Simulation summary

| Crystal | Space group | System | experiment | Method | Remark | Result |
|---|---|---|---|---|---|---|
| cobalt thiogallate | I-4, #82 | - | - | DFT (r2SCAN) | - | max. atomic spin moment ms 2.403 μB |
| NaCuAgPS4 | I-4 | - | - | PET-OMat-S (machine-learned potential) | - | polycrystalline transverse sound velocity 2.430 km s⁻¹; Debye temperature from elastic constants 294.2 K |
| Sr2CuGaO3S | P4/nmm | (100) surface, 5.8 Å film | - | DFT (r2SCAN) | - | mean NN distance 2.126 Å; separation of the film's two opposite outermost atomic planes 4.365 Å; shortest interatomic contact 1.822 Å |
| GeSb2SeTe3 | Cm, #8 | Li substitutional on Ge (next to 3 Te), substitution level 1/6 | - | hybrid DFT (HSE06) | - | calculated largest gap near EF 0.342 eV; calculated energy of the lowest unoccupied state relative to the highest occupied state 0.000 eV |
| (010) TiCo6Al5 surface | Cmmm, #65 | t_film = 12.0 Å | - | MACE-MPA-0 (machine-learned potential) | - | surface formation energy 1.96 J m-2 |
| Pd3S2 | R32, #155 | - | - | optB88-vdW | - | electronic density of states near the Fermi level (within about 0.2 eV) 0.369 states/eV per atom |
| Ta4RhGa | I422, #97 | - | - | DFT (PBEsol) | - | calculated Eg 0.00 eV |
| HfWN2 | P-6 | - | - | DFT (r2SCAN) | - | average volume per atom 11.5 Å³ per atom |
| (100) CsNaHgTe2 surface | I-4m2, #119 | t_film = 11.9 Å | - | DFT (PBEsol) | - | conduction band minimum below the vacuum level 3.55 eV |
| Ba2SrNBi | P4/mmm, #123 | - | - | B1WC | - | calculated Eg 0.36 eV |
| indium(II) sulfide | Pnnm, #58 | - | a = 4.451, b = 10.65, c = 3.946 Å (orthorhombic, single crystal, 275 K, single-crystal X-ray diffraction, on the paper's own axes) | hybrid DFT (HSE06) | - | unit-cell parameter a 4.886 Å; lattice parameter b 10.56 Å; cell parameter along the c axis 3.956 Å |
| Cs2ZnPo2 | C2/c, #15 | - | - | optB88-vdW | - | calculated largest gap near EF 1.449 eV; calculated energy of the lowest unoccupied state relative to the highest occupied state 1.449 eV |
| AuCoS2 | R-3m, #166 | - | - | DFT (LDA) | - | calculated energy of the lowest unoccupied state relative to the highest occupied state 0.108 eV |
| Nb5Ru6Pd | Immm | (001) surface, 6.4 Å film | - | DFT (r2SCAN) | - | work function 4.71 eV |
| Rb2Se5 | C2/m, #12 | - | - | WC | - | lowest optical phonon frequency at Γ (imaginary shown as negative) 49.14 cm-1 |
| TiSn3O8 | Immm | - | - | hybrid DFT (HSE06) | - | average distance between Ti and its 6 nearest neighbours 1.975 Å |
| InAl4As3Sb2 | C2 | (100) surface, 4.7 Å film | - | HSEsol | - | conduction band minimum below the vacuum level 4.72 eV |
| Mg3La2Zn3 | R3m, #160 | neutral La on the Mg site (next to 4 La, 4 Mg and 6 Zn), 32-atom simulation cell, with respect to the elemental phases | - | r²SCAN+SOC | - | formation energy E_f 1.07 eV |
| MgIn2VO6 | R3 | neutral V-on-Mg antisite, 40-atom cell | - | DFT (r2SCAN) | - | average outward displacement of the defect's nearest neighbors -0.080 Å; greatest distance moved by any host atom 0.095 Å |
| NiCu2Zn3 | P-3m1, #164 | neutral Ni on the Zn site (next to 5 Cu and 3 Ni), supercell of 36 atoms | - | DFT (r2SCAN) | - | electronic density of states near the Fermi level (within about 0.4 eV) 0.370 states/eV per atom |
| Pt4Pd3Al | C2/m, #12 | Zn substitutional on Al, substitution level 1/4 | - | optB88-vdW | doubtful: it includes the strain energy of another functional's geometry | substitution energy E_sub 1.44 eV |
| RbCd4P2As | R-3m, #166 | - | - | DFT (r2SCAN) | - | E_f -0.31 eV per atom |
| ZrVTe4 | - | neutral vacant Zr site in a sheet, supercell of 36 atoms | - | hybrid DFT (HSE06) | - | work function 5.49 eV |
| (110) Sc3BiTe2 surface | I4/mmm, #139 | t_film = 5.8 Å | - | DFT (r2SCAN) | - | calculated Eg 0.00 eV |